Computed values

Q: What does r²SCAN+D3(BJ) give for Mg₂AuInS₄ (I4̄2m) (+2% biaxial strain in the (001) plane)?
A: The theoretical minimum vertical band gap is 1.588 eV.

Q: What does mBJ give for Li₄Si₂S₅O (Cm)?
A: The hole conductivity effective mass (directional harmonic mean) is 0.965 m0.

Task: estimate the hybrid DFT (HSE06) result for Co₂NiCuAl₄ (Pmm2).
Answer: DOS near EF (about ±0.2 eV) 0.170 states/eV per atom, Voigt–Reuss–Hill shear modulus 105.8 GPa, VRH-averaged elastic modulus E 263.5 GPa, isotropic Poisson ratio (VRH) 0.246, longitudinal wave speed cL in a polycrystal 7.140 km/s and shear sound speed (polycrystalline) 4.146 km/s

Q: What does hybrid DFT (HSE06) give for Zr₂HgAl (P4/mmm)?
A: The ΔEf is -0.41 eV per atom.

Task: estimate the PBEsol+U result for delafossite PdCoO₂ (-2% uniaxial strain along [0001]).
Answer: DOS near EF (about ±0.2 eV) 0.113 states/eV per atom, E(ε) − E(0) 6.695 meV/atom and uniaxial stress (tension positive) -10.68 GPa

Q: What does DFT (r2SCAN) give for TaB (Fm3̄m)?
A: The V/N is 12.0 Å3/atom.
Experiment gives TaB (Cmcm) a volume of 11.21 Å³/atom (diffraction).

Task: estimate the PET-OMat-S (machine-learned potential) result for YRu₂GeC (Cmcm).
Answer: Voigt–Reuss–Hill shear modulus 59.54 GPa, VRH-averaged elastic modulus E 159.6 GPa, isotropic Poisson ratio (VRH) 0.340, longitudinal wave speed cL in a polycrystal 5.568 km/s, shear sound speed (polycrystalline) 2.743 km/s and Debye temperature from elastic constants 365.7 K

Task: estimate the BEEF-vdW result for RuO4 (C2/c) (+2% biaxial strain in the (001) plane).
Answer: E(ε) − E(0) 0.420 meV/atom and average in-plane stress (tensile positive) 0.362 GPa

Q: What does DFT (PBEsol) give for Ag₂GeSiTe₄ (Fmm2) (+2% uniaxial strain along [001])?
A: The V/N is 29.8 Å3/atom.

Task: estimate the DFT (PBEsol) result for Ba₂La₂O₅ (P2₁/c) (+1.5% biaxial strain in the (001) plane).
Answer: theoretical bandgap energy 3.77 eV

Task: estimate the DFT (r2SCAN) result for ScTi₂VO₆ (R3) (R3 order with 88% unlike pairs).
Answer: crystal density 4.428 g/cm³, nearest-neighbor distance averaged over all atoms 1.998 Å, lattice parameter along the a axis 5.168 Å and lattice parameter c 27.98 Å

Task: estimate the hybrid DFT (HSE06) result for HfSi5N8 (I-4) (+2% biaxial strain in the (001) plane).
Answer: V/N 10.5 Å3/atom

Task: estimate the MS0 result for Cs₂NaVI₆ (P3̄m1).
Answer: net magnetization 0.20 μB per atom

Q: What does hybrid DFT (HSE06) give for TiMoNi₂Al₄ (Pmm2)?
A: The DOS near EF (about ±0.2 eV) is 0.399 states/eV per atom.

Task: estimate the DFT (PBEsol) result for K2GeBr4 (I4/mmm).
Answer: V/N 34.3 Å3/atom

Q: What does DFT-LDA give for Sr₂Ag₂PtO₂Se₂ (I4/mmm)?
A: The DOS near EF (about ±0.2 eV) is 0.418 states/eV per atom.